First-principles data

NaTiPO5 in #15 by hybrid DFT (HSE06) -> mean distance from the Ti site to its 6 nearest neighbours 1.956 Å
MnFe2PtNi2 in P2/m by DFT (PBEsol) -> net moment 1.65 μB/atom
GaAlSe3 in #36, uniaxial [001] strain of -1% by r2SCAN+D3(BJ) -> volume 23.1 Å³/atom
Ti6RuTeSe in #174, same cell size and shape as Zr6RuTeSe by DFT (r2SCAN) -> density of states within about 0.2 eV of the Fermi level 1.130 states/eV per atom
SrSbAsO6 in #162 by r2SCANh -> calculated smallest direct gap 4.441 eV
rock salt gallium(II) telluride, external pressure of 6 GPa by hybrid DFT (HSE06) -> volume 22.9 Å³/atom; vs experimental value: GaTe (C2/m) at ambient pressure: volume 29.94 Å³/atom (diffraction)
KLaTi2O6 in #225 by DFT (PBEsol) -> bulk modulus 193 GPa
CO2 (carbon dioxide) in #62 by PET-MAD-S 1.6+D3(BJ) (machine-learned potential) (remark: without LO-TO splitting) -> top optical phonon 2327 cm-1; vs experimental value: CO2 (alpha-CO2 (cubic), Pa-3): highest zone-centre phonon 2344 cm⁻¹ (film, 65 K, infrared transmission spectroscopy)
In2Ga3As2Sb3 in #160, under biaxial strain of -0.8% in the (0001) plane by DFT (r2SCAN) -> lattice constant a 4.297 Å, lattice constant c 53.42 Å, density 5.565 g/cm³, mean distance to the nearest neighbour 2.602 Å, shortest distance from In to its first shell of neighbours 2.639 Å, longest distance from In to its first shell of neighbours 2.816 Å
Ti2Pt3 in Cmcm, +0.8% uniaxial strain along [001] by DFT (r2SCAN) -> longest distance from Pt to its first shell of neighbours 3.099 Å, mean transverse strain -0.222 %
AgAuNiSn in #156, external pressure of 5 GPa by rSCAN -> density of states within about 0.2 eV of the Fermi level 0.351 states/eV per atom
C16H16N2Se4 in #2, same cell size and shape as C16H16N2S4 by r2SCAN+D3(BJ) -> calculated band gap 1.42 eV
SiGeO4 in #65 by DFT (PBEsol) -> lowest optical phonon at the zone centre (negative if imaginary) 181.5 cm⁻¹, mean electronic relative permittivity 3.886, long-wavelength refractive index (mean over directions) 1.971
Sn2Ge3Se2Te3 in #12 by DFT (r2SCAN) -> volume 27.4 Å³/atom
CoNi5Ti in #107 by PET-OMat-S (machine-learned potential) -> bulk modulus 183 GPa
AlIn5P6 in #157 by DFT (PBEsol) -> volume 24.5 Å³/atom
GaAlBSb3 in Cm by DFT (PBEsol) -> energy of formation 0.14 eV/atom
CrCo4Al3 in #123 by MACE-MPA-0 (machine-learned potential) (remark: without LO-TO splitting) -> top optical phonon 358 cm-1
Au5YS4 in #2 by vdW-DF-C09 (remark: doubtful: it includes the strain energy of another functional's geometry) -> energy of formation -0.47 eV/atom
SiCl3At in #31, same cell size and shape as SiBr3At by HSE06+D3 -> mean electron mass 0.76 m_e
In5GaAlP7 in R3m by SG4 (remark: doubtful: it includes the strain energy of another functional's geometry) -> energy of formation -0.21 eV/atom
Na5CuO2Te in #123 by SCAN -> calculated band gap 1.93 eV
Ge2Bi2Se5, two-dimensional crystal by DFT (r2SCAN) -> ionization energy 5.63 eV
ζ-Mn2N in Pbcn by optB88-vdW -> density of states within about 0.4 eV of the Fermi level 0.836 states/eV per atom, spin polarisation near the Fermi level 5.72 %, largest spin moment on one atom 2.073 μB; vs experimental value: ordered moment 1.6 μB (orthorhombic, for Mn, 120 K)
Ce2Pt4ZnSn3 in #115, under biaxial strain of -2.25% in the (110) plane, other dimensions fixed by DFT (PBEsol) -> largest spin moment on one atom 0.601 μB, energy relative to the unstrained cell 18.93 meV/atom, mean in-plane stress, positive in tension -6.746 GPa, density of states within about 0.2 eV of the Fermi level 2.074 states/eV per atom, spin polarisation near the Fermi level 62.90 %
Cu2SnTe3 in #44, under biaxial strain of +1.5% in the (010) plane by hybrid DFT (HSE06) (remark: doubtful) -> calculated smallest direct gap 0.267 eV
Te4As3PSe2 in #8 by rVV10 -> energy of formation 0.00 eV/atom
W3Sn in #223 by WC (remark: doubtful: it includes the strain energy of another functional's geometry) -> energy of formation 0.38 eV/atom
MgS (magnesium sulphide) in #186 by hybrid DFT (HSE06) -> volume 22.6 Å³/atom; vs experimental value: MgS (Fm-3m): volume 17.61 Å³/atom (diffraction)
Ag5F4I in I4/m by PBEsol+D3(BJ) -> calculated band gap 0.22 eV
Li4NCl in R-3m by WC -> volume 12.7 Å³/atom
C6N12O16 in #14, external pressure of 3 GPa by PET-OMAD-S+D3(BJ) (machine-learned potential) -> volume 10.3 Å³/atom; vs experimental value: C6N12O16 (P21/c) at ambient pressure: volume 12.14 Å³/atom (298 K, diffraction)